Computed values

* MnFeCo [Fmm2, #42], (100) face, 5.5 Å thick film: DFT (PBE) WF 3.46 eV
* Hf2TaNbC4 [C2/m, #12], (010) face, 6.4 Å thick film: AM05 WF 3.41 eV
* MnGaGe [P4/nmm, #129], (100) face, 3.9 Å thick film: r2SCAN meta-GGA WF 4.37 eV
* D022 VNi3, (100) face, 5.2 Å thick film: DFT (PBE) WF 4.53 eV
* gold (Au) [Fm-3m, #225], (111) face, 11.7 Å thick film: DFT-LDA WF 5.64 eV [measured: work function = 5.5 eV ((111) face, two-photon photoemission)]
* CuTe [Fm-3m], (110) surface, 7.6 Å film: DFT-LDA WF 5.03 eV
* cobaltous fluoride (CoF2) [P4_2/mnm, #136], (001) face, 8.0 Å thick film: DFT (PBEsol) WF 4.83 eV
* RuWO5 [Amm2, #38], (010) face, 5.9 Å thick film: DFT (PBEsol) WF 4.99 eV
* PdCd3 [Pm-3m], (111) surface, 9.6 Å film: DFT (PBE) (remark: doubtful: the k-mesh, or the interpolation on it, may be too coarse) WF 4.38 eV
* Ba2Ag2CS [P-6m2, #187], (11-20) face, 6.4 Å thick film: DFT-LDA WF 3.35 eV
* Co2C [Pnnm], (100) surface, 6.5 Å film: r2SCAN meta-GGA (remark: doubtful) WF 4.46 eV
* TiMoRe2 [Fm-3m, #225], (110) face, 4.4 Å thick film: DFT (PBEsol) WF 4.23 eV
* Nb3Te4 [P6_3/m, #176], (0001) face, 9.1 Å thick film: r2SCAN meta-GGA WF 4.49 eV
* NiFe [R-3m, #166], (10-10) face, 5.1 Å thick film: DFT (PBE) WF 4.53 eV
* NbWSi4 [C2/m, #12], (100) face, 8.0 Å thick film: DFT (PBE) WF 4.27 eV
* SrPtZnGa [R3m], (11-20) surface, 8.7 Å film: DFT (PBEsol) WF 3.57 eV
* cobalt monosilicide (CoSi), film with its surfaces parallel to the (110) planes, ca. 10 Å thick: DFT-LDA (remark: doubtful) WF 5.06 eV
* iron palladium (FePd) [R-3m, #166], (11-20) face, 6.7 Å thick film: DFT (PBE) WF 4.15 eV
* CuAl6 [C2/m], (100) surface, 16.8 Å film: DFT (PBEsol) WF 4.24 eV
* MoNbAs2 [P-3m1, #164], (10-10) face, 8.6 Å thick film: DFT (PBEsol) WF 4.59 eV
* TiNbSi4 [F222], (110) surface, 4.1 Å film: DFT (PBE) WF 4.15 eV
* NiCu2Al [F-43m, #216], (110) face, 10.1 Å thick film: r2SCAN meta-GGA WF 4.88 eV
* beta-MoB [Cmcm], (001) surface, 6.1 Å film: PW91 WF 4.15 eV
* InBP2 [P3m1], (11-20) surface, 5.5 Å film: DFT (PBEsol) (remark: doubtful) WF 5.10 eV